Computed values

Task: estimate the PET-OMAD-S+D3(BJ) (machine-learned potential) result for ordered AlSe₀.₅S₀.₅ (P3m1, no. 156) ((0001) in-plane biaxial strain of +4.5%).
Answer: strain energy per atom 29.53 meV/atom and mean in-plane stress (negative in compression) 4.495 GPa

Q: What does PBE+D3(BJ) give for Ta2TiMoS8 (Pmm2)?
A: The volume per atom is 18.3 Å³ per atom.

Task: estimate the PBE+D3(BJ) result for TiPBr (P3m1, no. 156).
Answer: directionally averaged hole effective mass (harmonic mean) 1.214 m_0, Voigt–Reuss–Hill shear modulus 26.31 GPa, E_Hill 63.63 GPa, elastic stiffness constant C11 112.8 GPa and elastic stiffness constant C12 22.69 GPa

Q: What does PET-OMat-S+D3(BJ) (machine-learned potential) give for ordered InSe₀.₇₅S₀.₂₅ (P3m1, no. 156)?
A: The elastic stiffness constant C44 is 4.02 GPa.

Task: estimate the SevenNet-l3i5+D3(BJ) (machine-learned potential) result for InBiSe₂Te (R3m, no. 160).
Answer: heat of formation -0.37 eV/atom

Q: What does MACE-MPA-0 (machine-learned potential) give for Cu₂AlCo (P4mm, no. 99) (remark: without LO-TO splitting)?
A: The highest optical phonon frequency at Γ is 290 1/cm.

Q: What does DFT-PBEsol give for Co2Ru3Al5 (Cmmm)?
A: The heat of formation is -0.62 eV/atom.

Q: What does rVV10 give for PbNiCoMn (F4̄3m, no. 216) (constrained to the MnCoNiSn lattice)?
A: The magnetic moment is 1.23 Bohr magnetons per atom.

Q: What does DFT-PBE give for CoPdOS (R3m, no. 160) (remark: doubtful)?
A: The electronic DOS in a window of about ±0.2 eV centered on the Fermi energy is 0.368 states/eV per atom.

Task: estimate the DFT-PBEsol result for CuAgRbBr₄ (I4̄m2, no. 119).
Answer: electronic DOS in a window of about ±0.2 eV centered on the Fermi energy 0.186 states/eV per atom

Task: estimate the CHGNet 0.3.0 (machine-learned potential) result for Mg₇Li (P6̄m2, no. 187) ((0001) in-plane biaxial strain of +1%).
Answer: strain energy per atom 0.739 meV/atom and mean in-plane stress (negative in compression) 0.524 GPa

Q: What does WC give for ordered BaZr₀.₅Ti₀.₅O₃ (Fm3̄m, no. 225)?
A: The calculated electronic band gap is 2.26 eV.
Experimentally, BaZr0.5Ti0.5O3 (alloy, Pm-3m) has a band gap of 3.3 eV (diffuse reflectance).

Q: What does DFT (r2SCAN) give for ordered ZnS₀.₂₅Se₀.₅Te₀.₂₅ (Cm, no. 8)?
A: The m_e* is 0.14 m_0.

Task: estimate the DFT (LDA) result for HfAl₂BaO₆ (R32, no. 155).
Answer: calculated electronic band gap 3.21 eV

Q: What does DFT-PBEsol give for ZrGeSi₂O₈ (P2/m, no. 10)?
A: The directionally averaged hole effective mass (harmonic mean) is 1.520 m_0.

Q: What does SevenNet-l3i5 (machine-learned potential) give for strontium aluminum tantalate (P4/mmm, no. 123) ((001) in-plane biaxial strain of +1.5%)?
A: The volume per atom is 12.6 Å³ per atom.

Q: What does DFT-PBEsol give for In2AlP3 (P3m1)?
A: The volume per atom is 23.7 Å³ per atom.

Q: What does DFT-PBEsol give for Al₃AsSb₂ (Imm2, no. 44) (remark: doubtful)?
A: The total (electronic + ionic) dielectric constant is 13.0.

Q: What does DFT (LDA) give for VScCa₂O₆ (I4/m, no. 87) ((001) in-plane biaxial strain of -2%)?
A: The m_e* is 0.95 m_0.

Q: What does DFT-PBEsol give for ordered Hg₀.₁₂₅Cd₀.₈₇₅S₀.₇₅Te₀.₂₅ (P3m1, no. 156) (under biaxial strain of +2% in the (0001) plane, other dimensions fixed)?
A: The mean NN distance is 2.586 angstrom, the minimum first-shell distance around Cd is 2.532 angstrom and the distance from cadmium to the furthest atom in its first coordination sphere is 2.854 angstrom.

Task: estimate the DFT (r2SCAN) result for LaGeAlTiO₆ (F4̄3m, no. 216).
Answer: heat of formation -2.93 eV/atom

Q: What does DFT (r2SCAN) give for ordered Hf₀.₈Ti₀.₂C (Immm, no. 71)?
A: The a-axis lattice constant is 3.241 angstrom, the b is 4.585 angstrom, the cell parameter along the c axis is 16.19 angstrom, the crystallographic density D_x is 11.35 g/cm3 and the mean NN distance is 2.273 angstrom.

Task: estimate the PET-MAD-S 1.6 (machine-learned potential) result for Ti2Si2MoC5 (R3m) (-0.5% biaxial strain in the (10-10) plane).
Answer: strain energy per atom 0.638 meV/atom and mean in-plane stress (negative in compression) -1.870 GPa

Q: What does DFT (LDA) give for CuPt-type In₀.₅Al₀.₅P (uniaxial [112̄0] strain of +0.75%)?
A: The calculated direct band gap is 1.189 eV.
In experiments on In0.5Al0.5P (zincblende random alloy, F-43m), the smallest direct gap is 2.6 eV (film, low-temperature optical absorption).

Q: What does PET-OMat-S (machine-learned potential) give for B2 nickel monoaluminide (Pm3̄m, no. 221) ((111) in-plane biaxial strain of -0.8%)?
A: The strain energy per atom is 1.760 meV/atom and the mean in-plane stress (negative in compression) is -2.959 GPa.

Q: What does DFT-PBEsol give for ordered Sn₀.₅Si₀.₅C₄ (Cm, no. 8)?
A: The volume per atom is 8.1 Å³ per atom.

Task: estimate the CHGNet 0.3.0 (machine-learned potential) result for Al₃CuCoRu (Amm2, no. 38).
Answer: volume per atom 12.8 Å³ per atom

Q: What does DFT-PBEsol give for GaInBAs₃ (P3m1, no. 156)?
A: The electronic DOS in a window of about ±0.2 eV centered on the Fermi energy is 0.050 states/eV per atom.

Task: estimate the SevenNet-0 (machine-learned potential) result for HfAl₂SrO₆ (Imm2, no. 44) (remark: without LO-TO splitting).
Answer: highest optical phonon frequency at Γ 762 1/cm

Task: estimate the SCAN result for NaRbSe (F4̄3m, no. 216) (remark: doubtful).
Answer: directionally averaged hole effective mass (harmonic mean) 2.507 m_0

Task: estimate the LAK result for In₂Ni₃Sb₂ (C2/m, no. 12) ((001) in-plane biaxial strain of -1.5%).
Answer: electronic DOS in a window of about ±0.2 eV centered on the Fermi energy 0.398 states/eV per atom

Q: What does DFT (r2SCAN) give for rock-salt barium telluride?
A: The volume per atom is 44.5 Å³ per atom.
Experiment gives it a volume of 42.62 Å³/atom (diffraction).